Computed values

Ir2CuAl6 (P-3m1); DFT (PBEsol); resistivity ρ at 300 K 13.6 μΩ-cm
WC (Cmcm), on the lattice of WB; PET-MAD-S 1.6 (machine-learned potential) (remark: without LO-TO splitting); highest phonon wavenumber at q = 0 (without LO–TO splitting) 619 1/cm
HfRuCoZn (F-43m); DFT (PBEsol); bulk modulus B 193 GPa
HfPtCu2 intermetallic (P4/mmm); HSE12s; density of states N(E) averaged over approximately E_F ± 0.2 eV 0.756 states/eV per atom; mean Fermi velocity ⟨v_F⟩ 3.881 10⁵ m/s
bismuth monotelluride (Fm-3m); BEEF-vdW; cell volume per atom 35.5 Å^3/atom [measured: volume 33.85 Å³/atom (diffraction)]
WMoSn intermetallic (I4/mmm), biaxially strained by +1% in the (001) plane, cell otherwise fixed; revTPSS; theoretical electronic band gap 0.00 eV
vanadium molybdenum oxide (V2MoO8) (Cmm2); r2SCAN meta-GGA (remark: doubtful: two programs disagree under PBEsol); lattice constant c 4.145 Å; minimum first-shell distance around V 1.580 Å [measured: a = 3.62, b = 19.4, c = 4.13 Å (diffraction, on the paper's own axes)]
yttrium indium aluminum nitride (YIn2AlN4) (Cmmm); WC (remark: doubtful: it includes the strain energy of another functional's geometry); enthalpy of formation -0.81 eV atom⁻¹
titanium tin selenide (TiSn3Se8) (P2/m); rVV10 (remark: without LO-TO splitting); highest phonon wavenumber at q = 0 (without LO–TO splitting) 242 1/cm
B12SiC (R3m); vdW-DF-C09 (remark: doubtful: the cell and its end members may not have kept one structure); ΔE_mix vs. R-3m B6C and R-3m B6Si -21.53 meV per atom
Ti2MoAl3 intermetallic (P2/m); r2SCAN+D3(BJ); density of states N(E) averaged over approximately E_F ± 0.4 eV 0.581 states/eV per atom
monoclinic copper germanium sulphide, -1.5% (001) biaxial strain; HSE06 hybrid DFT; cell volume per atom 18.3 Å^3/atom